Calculated properties

Formula, Symmetry, measured, Method, Result
Bi4Ni2O9, P21/c, -, r2SCAN+U, calculated energy gap 1.53 eV
HfZrSe2, P-6m2, -, r2SCAN+rVV10, E_f -1.20 eV per atom
boron nitride, Amm2, -, HSE06, magnetic moment 0.00 Bohr magnetons per atom
copper(I) perrhenate, I4̄, -, r2SCAN+U, G 2 GPa; E-modulus 5 GPa
half-Heusler LiMgP, F4̄3m, "band gap 2.3 eV (cubic MgAgAs type (C1b, half-Heusler), powder, 300 K, UV-Vis diffuse reflectance)", r2SCAN+rVV10, calculated energy gap 1.85 eV
rhombohedral BiAlO₃, R3c, -, r2SCAN, Fröhlich coupling constant for electrons 1.55; Fröhlich polaron binding energy for electrons 97.3 meV; effective mass of the large electron polaron 0.513 m0; ⟨ħω_LO⟩ 62 meV; high-frequency relative permittivity used in polaron modelling 5.43; ε_static (polaron model input) 47.6
ferroelectric orthorhombic zirconium oxide, -, "ZrO2 (P21/c): bulk modulus 187 GPa (single crystal, average of single-crystal elastic constants from Brillouin scattering)", r2SCAN, compression modulus 206 GPa
thallium(I) metaphosphate (001), P4̄2₁c, -, r2SCAN, surface formation energy 0.14 J m⁻²